DFT results

rSCAN run on ordered In0.5Ga0.5N (No. 186), at a pressure of 4 GPa finished: calculated Eg^dir = 0.709 eV; vs experimental value: In0.5Ga0.5N (alloy, wurtzite, P63mc): band gap = 1.75 eV (film, 295 K, optical absorption)
HSEsol run on Cs4PbCl6 (R-3c), -0.8% biaxial strain in the (11-20) plane finished: calculated Eg^dir = 5.203 eV; vs experimental value: unstrained Cs4PbCl6 (R-3c): optical gap = 4.37 eV (optical absorption)
DFT-PBEsol run on YScIn2N4 (P2/m), +1% uniaxial strain along [100] finished: calculated Eg^dir = 2.132 eV
DFT-PBEsol run on AlY2BN4 (No. 6) finished: calculated Eg^dir = 0.551 eV
hybrid DFT (HSE06) run on ZrZn3Cs2F12 (No. 166), (0001)-plane biaxial strain: +2.4% finished: calculated Eg^dir = 6.036 eV
GW (G0W0@PBE) run on lanthanum aluminate (No. 156) finished: calculated Eg^dir = 3.640 eV; vs experimental value: LaAlO3 (R-3c): band gap = 5.6 eV (single crystal, optical measurement)
RPBE run on TiSiO4 (Cmmm) finished: calculated Eg^dir = 1.128 eV
DFT-PBEsol run on stannite CdCu2SiTe4, +1.6% uniaxial strain parallel to [110] finished: calculated Eg^dir = 0.283 eV
HSE06@PBE run on ZnMg5O6 (No. 157), at a pressure of 10 GPa finished: calculated Eg^dir = 5.045 eV
RPBE run on ordered In0.5Sc0.5N (No. 156), at a pressure of 9 GPa finished: calculated Eg^dir = 0.755 eV
DFT-PBEsol run on Zr2SrBaO6 (No. 160), (0001)-plane biaxial strain: +0.75% finished: calculated Eg^dir = 3.219 eV
SCAN run on GeSb2SeTe3 (No. 8), (010)-plane biaxial strain: -1% (remark: doubtful: the gap is so narrow that the bands may be crossed or inverted) finished: calculated Eg^dir = 0.126 eV
GLLB-SC run on SrTiO3 (R3m), +0.75% biaxial strain in the (11-20) plane finished: calculated Eg^dir = 4.647 eV; vs experimental value: unstrained SrTiO3 (cubic perovskite, Pm-3m): smallest direct gap = 3.77 eV (single crystal, 300 K, spectroscopic ellipsometry)
hybrid DFT (HSE06) run on wurtzite cadmium selenide (No. 186) finished: calculated Eg^dir = 1.622 eV; vs experimental value: band gap = 1.74 eV (hexagonal)
PBE0 run on W2MoO9 (No. 65) finished: calculated Eg^dir = 2.733 eV
DFT-PBEsol run on bismuth sulfide, 2D slab, strained -1% along both in-plane axes finished: calculated Eg^dir = 1.565 eV
PBE0@PBE run on Zr2LaKO6 (No. 123), at a pressure of 5 GPa finished: calculated Eg^dir = 5.858 eV
HSEsol run on SnZrCa2O6 (No. 123) finished: calculated Eg^dir = 4.568 eV
PBE0@PBE run on ordered Hf0.5Zr0.5Se2 (No. 88) finished: calculated Eg^dir = 2.407 eV
HSE03 run on ZnHg3S2Se2 (No. 8) finished: calculated Eg^dir = 0.427 eV
HSE06@PBE run on PtSn3S8 (No. 166) finished: calculated Eg^dir = 1.821 eV
HSE06@PBE run on Zn2Ca3SrN4 (No. 38) finished: calculated Eg^dir = 1.826 eV
hybrid DFT (HSE06) run on In4SbAs2P (No. 111), (110)-plane biaxial strain: -3% finished: calculated Eg^dir = 0.435 eV
GW (G0W0@LDA) run on KI (Fm-3m) finished: calculated Eg^dir = 6.051 eV; vs experimental value: band gap = 6.0 eV (rocksalt)